Computed values

GePb₃Sn₂ [P3m1, trigonal] was studied in DFT-PBE, where its V/N equals 38 A^3/atom. Within PBE+D3(BJ), SrInPb [Pnma] is found to have a V/N of 32 A^3/atom. CaMg₂S₅Sn₂ [I4/mmm, tetragonal] was studied in DFT-PBE, where its V/N equals 22 A^3/atom. cubic potassium hexachlorotellurate was studied in DFT-PBEsol, where its V/N equals 28 A^3/atom. Measurements on it find a volume of 28.96 Å³/atom (diffraction). LaB₃O₆ (lanthanum metaborate) [C2, monoclinic] was studied in MACE-MPA-0 (machine-learned potential), where its V/N equals 12 A^3/atom. Experiment gives LaB3O6 (C2/c) a volume of 10.60 Å³/atom (diffraction). Within r²SCAN+D3(BJ), BiSb3Se4Te2 [Pm] is found to have a V/N of 29 A^3/atom. Within PET-OMat-S (machine-learned potential), FeIr [R-3m] (-1.5% biaxial strain in the (0001) plane) is found to have a V/N of 13 A^3/atom. Within DFT-PBEsol, AgBi₂Co₂Cu₃ [R3m, rhombohedral] is found to have a V/N of 16 A^3/atom. CoFe₂Pt [Cmcm, orthorhombic] was studied in DFT-PBEsol, where its V/N equals 12 A^3/atom. Within DFT (LDA), NaI (sodium iodide) [Fm3̄m, cubic] is found to have a V/N of 31 A^3/atom. In experiments on it, the volume is 33.90 Å³/atom (diffraction). Within vdW-DF2, PtHg2 [P4/mmm] (-3% uniaxial strain along [110]) is found to have a V/N of 25 A^3/atom. In experiments on unstrained PtHg2 (P4/mmm), the volume is 21.33 Å³/atom (diffraction). Within DFT (LDA), Co₃NiSi₈ [R3̄m, rhombohedral] (-2% uniaxial strain along [1-100]) is found to have a V/N of 12 A^3/atom. F₅K₂OV [C2/c, monoclinic] was studied in PBE+U, where its V/N equals 17 A^3/atom. Within DFT-PBE, L21 AuCuZn₂ (-2% uniaxial strain along [111]) is found to have a V/N of 15 A^3/atom. Measurements on unstrained AuCuZn2 (Fm-3m) find a volume of 14.38 Å³/atom (diffraction). Ca₂O₆PbZr [P4/mmm, tetragonal] was studied in DFT-PBEsol, where its V/N equals 14 A^3/atom. AlLaO₈Ta₂ [C2, monoclinic] was studied in SevenNet-0 (machine-learned potential), where its V/N equals 14 A^3/atom.